Simulation summary

- wurtzite GaN, +1% biaxial strain in the (0001) plane: DFT-PBE (remark: without LO-TO splitting) highest zone-center phonon frequency 649 cm-1; vs measured: unstrained GaN (P63mc): highest zone-centre phonon 692 cm⁻¹ (300 K, inelastic x-ray scattering)